DFT (PBE) gives Mn1 O1 S1 Zn1 (space group P3m1, No. 156) (-2.25% uniaxial strain along [0001], other dimensions held) a frequency of the lowest Γ-point optical mode (negative values denote imaginary frequencies) of 74.03 1/cm.

DFT (PBE) predicts that Al1 Ga2 O6 Sc1 (space group R3, No. 146) has a computed smallest direct gap of 3.486 eV.

r²SCAN+rVV10 predicts that Ag1 Ga2 Zr6 (space group P6̄2m, No. 189) (on the lattice of Zr6CoGa2) has a computed electronic band gap of 0.00 eV.

DFT (PBEsol) gives CsTlF3 (space group Fm-3m) a volume of 21.2 Å³/atom.

SevenNet-l3i5 (machine-learned potential) gives Al1 O3 Y1 (space group R3̄c, No. 167) a volume of 10.4 Å³/atom. Experimentally, Al1 O3 Y1 (P63/mmc) has a volume of 12.34 Å³/atom (diffraction).

DFT (PBE) predicts that Mo (space group I4/mmm, No. 139) has a DOS within ~0.4 eV of E_F of 0.948 states/eV per atom.

DFT (PBE) gives F2 H1 Li1 (space group R3̄m, No. 166) a volume of 8.9 Å³/atom.

DFT (PBE) predicts that 2H-CuAlO₂ (-2.4% biaxial strain in the (0001) plane) (remark: without LO-TO splitting) has a highest Γ-point phonon frequency of 843 1/cm. In experiments on unstrained CuAlO2 (rhombohedral delafossite, R-3m), the highest zone-centre phonon is 767.2 cm⁻¹ (Raman spectroscopy).

WC gives TaNbNi2Al4 (space group Cm) (at 10 GPa) a DOS within ~0.2 eV of E_F of 0.745 states/eV per atom.

DFT (PBE) gives Cd2 Mg1 S3 (space group P6₃mc, No. 186) (-1% biaxial strain in the (10-10) plane) an electron effective mass m* of 0.18 m_e.

MACE-MPA-0+D3(BJ) (machine-learned potential) predicts that CaBi2SnO6 (space group R-3) has a volume of 15.1 Å³/atom.

AM05 gives a 2D slab of ordered VS₁.₅Se₀.₅ (remark: doubtful) a vacuum work function of 5.74 eV.